Simulation summary

* YFe2GeP in I4mm, -2.4% uniaxial strain along [110]: GGA-PBEsol theoretical energy band gap 0.00 eV
* CrHfF6 in I4/mmm, no spin: LDA+U theoretical energy band gap 0.00 eV
* orthorhombic SrMoO₃, [100], [001] shear strain component = +6.75%: r²SCAN density of states within about 0.2 eV of the Fermi energy 0.415 states/eV per atom, strain-induced change in total energy 17.97 meV atom⁻¹, τ_shear 6.621 GPa
* ZrPd3 in Pm-3m: r²SCAN V/N 16.0 Å³ per atom [experimental value: ZrPd3 (P63/mmc): volume = 15.74 Å³/atom (diffraction)]